r2SCAN predicts that Zn3SeTe2 (space group I-4m2) has a bulk modulus of 54 GPa.

PBEsol predicts that rock-salt CaSe (space group Fm-3m) (-1.2% uniaxial strain parallel to [111]) has a theoretical smallest direct gap of 2.789 eV. Measurements on unstrained CaSe (Fm-3m) find a smallest direct gap of 4.9 eV.

PBEsol predicts that theta-Al2O3 (-3% (001) biaxial strain, out-of-plane dimension fixed) (remark: doubtful) has an energy relative to the unstrained cell of 25.04 meV/atom.

SevenNet-0 (machine-learned potential) gives Al2ScLuO6 (space group P4/mmm) a bulk modulus of 220 GPa.

PBEsol gives Fe (space group Im-3m) (started as bcc) a density of states within about 0.2 eV of the Fermi level of 0.941 states/eV per atom, a mean Fermi velocity of 4.121 10⁵ m/s, a spin polarisation near the Fermi level of 46.41 %, a largest spin moment on one atom of 2.141 μB, a shear modulus (Hill average) of 100.3 GPa and a Young's modulus (Hill average) of 262.4 GPa. In the lab, Fe (Im-3m) shows an ordered moment of 2.18 μB (for Fe, spin moment, 3d plus 4s, neutron diffraction), a shear modulus of 81.6 GPa (293 K, soft) and a Young's modulus of 210 GPa (99% Fe).

MACE-MPA-0 (machine-learned potential) gives Sn3Ag5Au4 (space group P3m1) a volume of 20 Å³ per atom.

r2SCAN gives Co2VSi6 (space group P-3m1) a density of states within about 0.2 eV of the Fermi level of 0.343 states/eV per atom.

PBE gives Ga2NP (space group R3m) a density of 4.737 g/cm³, a mean distance to the nearest neighbour of 2.089 Å, a lattice constant a of 3.562 Å, a lattice constant c of 17.66 Å and a mean distance from the Ga site to its first shell of neighbours of 2.093 Å.

PBEsol gives Ga2InYO6 (space group R3) a volume of 12 Å³ per atom.

PET-MAD-S 1.6 (machine-learned potential) predicts that Mo2ZrN3 (space group P-3m1) (-1% biaxial strain in the (0001) plane) has a volume of 10 Å³ per atom.

PET-MAD-S 1.6 (machine-learned potential) predicts that Ir4GeSi (space group P-6m2) (pressurized to 2.5 GPa) has a volume of 14 Å³ per atom.

r2SCAN gives anyuiite (Pb2Au) a volume of 26 Å³ per atom. Experimentally, it has a volume of 25.13 Å³/atom (diffraction).